Simulation summary

compound & symmetry & method & result & experiment \\
\hline
In4AsN3 & P-43m & DFT (PBEsol) & lattice constant a 5.254 Å & - \\
cesium gold oxide CsAuO & I4/mmm, tetragonal & DFT (PBEsol) & lattice constant a 10.09 Å; lattice constant c 6.148 Å; density 7.343 g/cm³; mean distance to the nearest neighbour 2.340 Å; mean distance from Au to its 2 nearest neighbours 2.019 Å & a = 10.16, c = 6.17 Å (diffraction); CsAuO (tetragonal, KAgO type, I-4): density 7.21 g/cm³ (X-ray) \\